Computed values

1. Mo₂AlCo₅ [Amm2]: PBEsol net magnetization 0.06 Bohr magnetons per atom
2. ilmenite nickel titanate, at 12 GPa: r2SCANh net magnetization 0.40 Bohr magnetons per atom; vs experiment: NiTiO3 (R-3) at ambient pressure: saturation moment per atom 0.446 μB (in a saturating field, 1.5 K, pulsed-field magnetisation)
3. TiCoPtAl [F4̄3m], -2.4% uniaxial strain along [001]: PBEsol net magnetization 0.36 Bohr magnetons per atom
4. Mg₄VO₅ [I4/m], spins 120° spiral: PBEsol net magnetization 0.00 Bohr magnetons per atom